[PBE+D3(BJ)] AlPS₄ (space group P4̄2c) (remark: doubtful): lattice constant c = 8.667 Å
[DFT (PBEsol)] MgZn4S4Se (space group R3m), +1.5% biaxial strain in the (10-10) plane: lattice constant c = 48.25 Å, mass per unit volume = 3.928 g/cm3, mean NN distance = 2.357 Å, shortest center-to-vertex distance in the Se coordination polyhedron = 2.414 Å, maximum distance from Se to its first-shell neighbors = 2.459 Å, out-of-plane strain ε⊥ for the (101̄0) orientation = -1.270 %
[r2SCAN meta-GGA] TiWC (space group P3m1), -2% biaxial strain in the (10-10) plane: lattice constant c = 4.724 Å, mass per unit volume = 11.04 g/cm3, mean NN distance = 2.097 Å, shortest center-to-vertex distance in the Ti coordination polyhedron = 2.088 Å, maximum distance from Ti to its first-shell neighbors = 2.124 Å, out-of-plane strain ε⊥ for the (101̄0) orientation = 1.529 %
[DFT (PBEsol)] Ti₅Al₂C₃ MAX phase, +0.5% biaxial strain in the (10-10) plane: lattice constant c = 48.45 Å, mass per unit volume = 4.203 g/cm3, mean NN distance = 2.244 Å, shortest center-to-vertex distance in the C coordination polyhedron = 2.056 Å, maximum distance from C to its first-shell neighbors = 2.182 Å, out-of-plane strain ε⊥ for the (101̄0) orientation = -0.205 % [experiment: unstrained Ti5Al2C3 (R-3m): a = 3.064, c = 48.23 Å (powder, X-ray diffraction)]
[DFT (PBEsol)] BaYCuCoO5 (space group P4mm), +1% uniaxial strain along [100]: lattice constant c = 7.406 Å, mass per unit volume = 6.586 g/cm3, mean NN distance = 2.039 Å, shortest center-to-vertex distance in the Cu coordination polyhedron = 1.914 Å, maximum distance from Cu to its first-shell neighbors = 1.940 Å, average transverse strain = -0.330 %
[DFT (PBEsol)] MgAg₆ (space group I4/mmm), +0.5% uniaxial strain along [100]: lattice constant c = 27.50 Å, mass per unit volume = 9.424 g/cm3, mean NN distance = 2.853 Å, shortest center-to-vertex distance in the Mg coordination polyhedron = 2.858 Å, maximum distance from Mg to its first-shell neighbors = 2.941 Å, average transverse strain = -0.209 %
[DFT (PBEsol)] InGaO3 (space group R32), -1.5% biaxial strain in the (10-10) plane: lattice constant c = 13.71 Å, mass per unit volume = 6.999 g/cm3, mean NN distance = 2.010 Å, shortest center-to-vertex distance in the O coordination polyhedron = 1.953 Å, maximum distance from O to its first-shell neighbors = 2.089 Å, out-of-plane strain ε⊥ for the (101̄0) orientation = 1.409 %
[DFT (PBEsol)] KPtS₆I (space group P312), -0.75% biaxial strain in the (10-10) plane: lattice constant c = 7.340 Å, mass per unit volume = 3.835 g/cm3, mean NN distance = 2.452 Å, shortest center-to-vertex distance in the Pt coordination polyhedron = 2.343 Å, maximum distance from Pt to its first-shell neighbors = 2.346 Å, out-of-plane strain ε⊥ for the (101̄0) orientation = 0.631 %